Computed values

BiSeCl [P21/m, #11] was studied in MACE-MPA-0+D3(BJ) (machine-learned potential), where its atomic volume equals 29.7 A^3/atom.
Ba2MgSe2F2 [P-4m2, #115] was studied in r²SCAN, where its atomic volume equals 24.6 A^3/atom.
Li2MgGeTe4 [I-4, #82] was studied in BEEF-vdW, where its atomic volume equals 32.3 A^3/atom.
Within GGA-PBEsol, CdHg3Te4 [Pmn21] (-2.25% biaxial strain in the (001) plane) is found to have an atomic volume of 33.6 A^3/atom.
CCl3F3Sn [C2/m, #12] was studied in r²SCAN+D3(BJ), where its atomic volume equals 23.6 A^3/atom.
L21 TaCo2Al (biaxial ε_∥ = +1%, (110) plane) was studied in MACE-MPA-0 (machine-learned potential), where its atomic volume equals 13.0 A^3/atom.
Within rigid-ion Morse (force field), lithium niobate-type ZnGeO3 (at a pressure of 1.5 GPa) is found to have an atomic volume of 9.4 A^3/atom.
Within GFN1-xTB (tight binding), Ti6O [P-31c, #163] (biaxial ε_∥ = -2%, (0001) plane) is found to have an atomic volume of 15.5 A^3/atom. Experiment gives unstrained Ti6O (P-31c) a volume of 15.49 Å³/atom (diffraction).
Within TM, Ir2HgGa [Fm-3m, #225] is found to have an atomic volume of 15.4 A^3/atom.
Mg2BeCd3Te6 [P3m1] (-0.5% biaxial strain in the (0001) plane) was studied in r²SCAN, where its atomic volume equals 32.5 A^3/atom.
Ti4Ir3 [R-3, #148] was studied in PET-OMat-S (machine-learned potential), where its atomic volume equals 15.1 A^3/atom.
La3RuSn [Pm-3m, #221] (at a pressure of 4 GPa) was studied in r²SCAN, where its atomic volume equals 30.1 A^3/atom.
Within r²SCAN, AgHgAl2O4 [P-6m2, #187] is found to have an atomic volume of 11.6 A^3/atom.
Within BEEF-vdW, Sr2OSe [P4/nmm, #129] is found to have an atomic volume of 25.9 A^3/atom.
Within MACE-MPA-0+D3(BJ) (machine-learned potential), As2SeS2O2 [C2/c, #15] is found to have an atomic volume of 18.5 A^3/atom.
NaSbS2 [C2/m] was studied in GGA-PBEsol, where its atomic volume equals 22.3 A^3/atom. Measurements on NaSbS2 (P-1) find a volume of 23.95 Å³/atom (diffraction).
Ta5Cr4Mo [P4/mmm, #123] was studied in GGA-PBEsol, where its atomic volume equals 14.8 A^3/atom.
Within r²SCAN, Ga6AlN3P4 [R3m] is found to have an atomic volume of 16.3 A^3/atom.
Within MACE-MPA-0 (machine-learned potential), Co5CuTi6 [Cmmm, #65] is found to have an atomic volume of 13.4 A^3/atom.
WTiSe4 [Cmmm, #65] was studied in PET-MAD-S 1.6 (machine-learned potential), where its atomic volume equals 22.2 A^3/atom.
FePtCuNi2 [Cm, #8] (R3m ordered phase, 40% dissimilar pairs) was studied in GGA-PBEsol, where its atomic volume equals 12.0 A^3/atom.
Within PET-OMAD-S (machine-learned potential), Zn2InSn2 [I4/mmm, #139] is found to have an atomic volume of 22.7 A^3/atom.
Within MACE-MPA-0 (machine-learned potential), La4NiPdSn8 [Cm, #8] is found to have an atomic volume of 26.9 A^3/atom.
Zr4CoNiGe2Si2 [Cm] was studied in PET-OMat-S (machine-learned potential), where its atomic volume equals 16.5 A^3/atom.